A neutral cadmium-site vacancy (V_{Cd}) (next to 3 S and 1 Te) in Cd2MgZnS3Te (Pm, no. 6) (32-atom cell, from the pure elements) was studied in DFT (PBE) (remark: doubtful: it includes the strain energy of another functional's geometry), where its formation energy equals 3.16 eV.
The (11-20) surface of nickeline (NiAs) (P63/mmc) (5.4 Å film) was studied in DFT (PBEsol), where its D(E) averaged from about 0.4 eV below to about 0.4 eV above E_F equals 0.643 states/eV per atom.
Within DFT (PBEsol), the (10-10) surface of MnFeTe2 (P-3m1) (7.0 Å film) (remark: doubtful) is found to have a D(E) averaged from about 0.2 eV below to about 0.2 eV above E_F of 0.820 states/eV per atom and a near-E_F spin polarization of -23.08 %.
N substituting for O (site 2 of 3) in Ta2O5 (Pmmn) (10% N) was studied in DFT (PBEsol), where its a-axis lattice constant equals 3.850 angstrom, its lattice constant b equals 13.04 angstrom, its c-axis lattice parameter equals 3.885 angstrom, its average distance from the dopant site to its 2 nearest neighbors equals 1.970 angstrom and its relative change in mean atomic volume equals 0.796 %.
Within LAK, a neutral Ga vacancy (next to 4 Sb) in Ga3AsSb2 (P3m1) (24-atom cell) (remark: doubtful) is found to have a D(E) averaged from about 0.4 eV below to about 0.4 eV above E_F of 0.292 states/eV per atom.
An ultrathin sheet of TiS2 (P-3m1, no. 164) (1 layer) was studied in PBE+D3(BJ), where its energy of cleavage equals 0.53 J/m2.
Substitutional nitrogen on the oxygen site (N_{O}) (site 2 of 4) in K5NaSb2O8 (P2, no. 3) (6.25% N) was studied in PW91, where its total spin moment m_s of the cell equals 1 μB and its largest single-site spin moment (m_max) equals 0.896 μB.
Mg4SiGe (R-3m, no. 166) was studied in DFT (PBEsol) (remark: doubtful: the gap is so narrow that the bands may be crossed or inverted), where its calculated lowest direct band-gap energy E_dir equals 0.800 eV.
Substitutional sulfur on the phosphorus site (S_{P}) (site 3 of 6) in Nb4CP3 (P3m1, no. 156) (5.56% S) was studied in DFT (r2SCAN), where its a-axis lattice constant equals 3.324 angstrom, its c-axis lattice parameter equals 25.01 angstrom, its average distance from the dopant site to its 6 nearest neighbors equals 2.652 angstrom and its relative change in mean atomic volume equals 0.301 %.
MnCoBi2Sb2 (Pm, no. 6) was studied in DFT (PBE), where its mean Sb–neighbor distance (4 nearest neighbors) equals 2.713 angstrom and its mean Bi–neighbor distance (4 nearest neighbors) equals 2.808 angstrom.
Within DFT (PBEsol), Sn2SiGeS8 (C2, no. 5) is found to have a formation energy from the elements of -0.38 eV atom⁻¹.
A (100) slab of TiWO5 (Pmn2_1, no. 31) (5.7 Å film) was studied in DFT-LDA, where its E_vac − E_CBM equals 5.57 eV.
Within DFT (PBE), W2TaMo (Ama2, no. 40) is found to have a calculated bandgap of 0.00 eV.
Within DFT-LDA, the (11-20) surface of Pb2CGe (R3m) (9.9 Å film) (remark: doubtful: it includes the strain energy of another functional's geometry) is found to have a surface energy γ of 1.08 J/m2.
InAlP2 (P3m1, no. 156) was studied in DFT-LDA, where its calculated widest DOS gap near the Fermi level E_F equals 1.086 eV and its calculated gap between the highest occupied and lowest unoccupied levels equals 1.086 eV. In experiments on In0.5Al0.5P (zincblende random alloy, F-43m), the smallest direct gap is 2.6 eV (film, low-temperature optical absorption).
RbCdBr3 (Pm-3m, no. 221) was studied in DFT (PBEsol), where its a-axis lattice constant equals 5.461 angstrom, its volumetric mass density equals 4.463 g/cm³, its avg. NN distance r_NN equals 2.957 angstrom and its mean Rb–neighbor distance (12 nearest neighbors) equals 3.861 angstrom. Measurements on RbCdBr3 (NH4CdCl3 type, Pnma) find a density of 4.68 g/cm³.